When CaB2O4 (Pbcn) is measured, the volume is 10.98 Å³/atom (diffraction). orthorhombic CaB2O4 (Pbcn) was studied in r2SCAN meta-GGA, where its volume equals 11.0 Å³/atom.